Computed values

| Formula | Space group | System | Theory | Result | experiment |
|---|---|---|---|---|---|
| Ba(BF4)F | No. 31 | - | diffusion Monte Carlo on cohesion (with LDA's fixed nodes) | cohesive energy E_coh from diffusion quantum Monte Carlo 5.40 eV/atom | - |
| OsAsP | No. 10 | - | HSE06 | theoretical band gap 1.1 eV | - |
| MoF3 | No. 167 | - | HSE06 | formation energy per atom -2.6 eV/atom | - |
| Ba3S4I2 | No. 15 | - | r²SCAN+rVV10 | modulus of rigidity 15 GPa; Young's modulus 40 GPa | - |
| ThHg2Sn | No. 123 | (111) surface plane | r2SCAN | workfunction 3.8 eV | - |
| LiAlGe | F-43m | - | r2SCAN | formation energy per atom -0.4 eV/atom | - |
| VH2 | No. 139 | - | r2SCAN | volume 7 Å³/atom | VH2 (Fm-3m): volume 6.49 Å³/atom (diffraction) |
| GeSi2S6 | No. 15 | - | HSE06 | theoretical smallest valence-to-conduction band separation at the same k-point 2.77 eV; theoretical energy gap including spin-orbit interaction 2.77 eV | - |